First-principles data

When InAlSb2 (P-4m2) (-0.5% uniaxial strain along [100]) is calculated with PBEsol, the mean atomic volume is 31.8 Å³ per atom.
We ran MACE-MPA-0 (machine-learned potential) on tetragonal lead scandium tantalate (Pb2ScTaO6) (#123) and found that its mean atomic volume is 13.8 Å³ per atom.
When SrBaZr2O6 (P4/mmm) is calculated with MACE-MPA-0+D3(BJ) (machine-learned potential), the mean atomic volume is 14.9 Å³ per atom.
We ran LDA on rhombohedral ScSb3Se4Te2 (#160) (under biaxial strain of -1% in the (0001) plane) and found that its mean atomic volume is 26.5 Å³ per atom.
We ran PET-OMat-S (machine-learned potential) on Nb3IrSi4 (Pm) and found that its mean atomic volume is 15.2 Å³ per atom.
We ran r²SCAN+D3(BJ) on trigonal ordered Ga0.5Al0.5As (#156) (ordered, space group P3m1, 33% unlike pairs) and found that its mean atomic volume is 22.6 Å³ per atom.
When orthorhombic Li2BiSbS4 (#51) (P = 1.5 GPa) is calculated with LDA, the mean atomic volume is 19.8 Å³ per atom.
We ran PBE on orthorhombic Ag5InSn2 (#25) (P = 4 GPa) and found that its mean atomic volume is 19.5 Å³ per atom.
We ran PET-OMat-S+D3(BJ) (machine-learned potential) on orthorhombic ordered Ge0.5Sn0.5O2 (#31) and found that its mean atomic volume is 11.0 Å³ per atom.
We ran PBEsol on tetragonal KCu4S3 (#123) and found that its mean atomic volume is 16.7 Å³ per atom.
When orthorhombic LuYSc2O6 (#44) is calculated with PBEsol, the mean atomic volume is 12.2 Å³ per atom.
We ran LDA on tetragonal ordered Ba0.5Ca0.5FCl (#99) (under uniaxial strain of +1.6% in the [001] direction) and found that its mean atomic volume is 18.8 Å³ per atom.
We ran PBE+D3(BJ) on PbSiP2 (R3m) (+0.8% biaxial strain in the (0001) plane) and found that its mean atomic volume is 25.8 Å³ per atom.
When tetragonal HfSnO4 (#115) is calculated with MACE-MPA-0 (machine-learned potential), the mean atomic volume is 11.5 Å³ per atom.
When cubic sodium bromide (NaBr) (#221) is calculated with revPBE, the mean atomic volume is 27.4 Å³ per atom. When NaBr (Fm-3m) is measured, the volume is 26.65 Å³/atom (305 K, diffraction).
We ran PBE on orthorhombic ordered Ga0.5Al0.5P0.5Sb0.5 (#25) and found that its mean atomic volume is 25.3 Å³ per atom.
When hexagonal zinc sulfide (ZnS) (#186) (P = 12 GPa) is calculated with RPBE, the mean atomic volume is 18.2 Å³ per atom. Experimentally, ZnS (4-layer polytype, P63mc) at ambient pressure has a volume of 19.81 Å³/atom (diffraction).
We ran optB88-vdW on MoCrO6 (Amm2) and found that its mean atomic volume is 14.2 Å³ per atom.
We ran r2SCAN on tetragonal CaLa2Se4 (#122) and found that its mean atomic volume is 26.6 Å³ per atom.
We ran r2SCAN on Li2VNbO6 (P4/m) and found that its mean atomic volume is 10.4 Å³ per atom.
We ran PBEsol on hexagonal TiCu (#187) (P = 3 GPa) and found that its mean atomic volume is 13.4 Å³ per atom. Measurements on TiCu (P4/mmm) at ambient pressure find a volume of 14.08 Å³/atom (diffraction).
When monoclinic ordered Sn0.5Ge0.5 (#12) is calculated with PBEsol, the mean atomic volume is 22.6 Å³ per atom.
When omega-titanium is calculated with LDA, the mean atomic volume is 15.8 Å³ per atom. In experiments on Ti (P63/mmc), the volume is 17.64 Å³/atom (diffraction).
When tetragonal Ga2NSb (#115) is calculated with PBE, the mean atomic volume is 19.6 Å³ per atom.